First-principles data

- In2PAs (space group I-42d): LDA (remark: without LO-TO splitting) highest Γ-point phonon frequency 324 cm-1
- B1 barium oxide: PBEsol (remark: doubtful; without LO-TO splitting) highest Γ-point phonon frequency 78 cm-1 [experimental value: highest zone-centre phonon 146 cm⁻¹ (infrared TO mode)]